With DFT-r2SCAN, we obtain for KBaTaS₄ (I-4) a net magnetic moment μ of 0.00 μB/atom.
With DFT-r2SCAN, we obtain for YGa3S6 (R3) a net magnetic moment μ of 0.00 μB/atom.
With r2SCAN+U+rVV10, we obtain for NbVCl₆ (P-31m) (remark: the magnetic order is undecided) a net magnetic moment μ of 0.25 μB/atom.
With DFT-r2SCAN, we obtain for K₂CuSb (Cmcm) a net magnetic moment μ of 0.00 μB/atom.
With DFT-r2SCAN, we obtain for TlCuMn₂Se₃ (Cmme) a net magnetic moment μ of 0.00 μB/atom.
Calculations on ScGaTe3 (P3m1) with r2SCAN+D4 yield a net magnetic moment μ of 0.00 μB/atom.
With r2SCAN+rVV10, we obtain for Cs3Lu7Se12 (Pnnm) a net magnetic moment μ of 0.00 μB/atom.
With r2SCAN+rVV10, we obtain for Li₄Ba₅Cd₂S₉ (R3m) a net magnetic moment μ of 0.00 μB/atom.
Calculations on Pb₂Th₅O₁₂ (I4/mmm) with DFT-PBEsol yield a net magnetic moment μ of 0.00 μB/atom.
With r2SCAN+rVV10, we obtain for lepidocrocite (iron(III) oxyhydroxide) (Cmc2₁) a net magnetic moment μ of 0.00 μB/atom.
With DFT-HSE06, we obtain for BaHo₂NiO₅ (Immm) (remark: 4f moments left out) a net magnetic moment μ of 0.00 μB/atom.
Calculations on germanium(II) iodide (GeI₂) (P4₁2₁2) with DFT-r2SCAN yield a net magnetic moment μ of 0.00 μB/atom.
With r2SCAN+rVV10, we obtain for Ag₅SbSe₄ (Cmc2₁) a net magnetic moment μ of 0.00 μB/atom.
With DFT-r2SCAN, we obtain for KMnSb₂ (P4/nmm) a net magnetic moment μ of 0.00 μB/atom.
With r2SCAN+rVV10, we obtain for Li₂MnTeO₆ (P-31c) a net magnetic moment μ of 0.00 μB/atom.
With DFT-PBE, we obtain for Cu2Sb-type dimanganese antimonide a net magnetic moment μ of 0.45 μB/atom. When it is measured, the net moment is 0.58 μB/atom (roughly, on a bulk sample).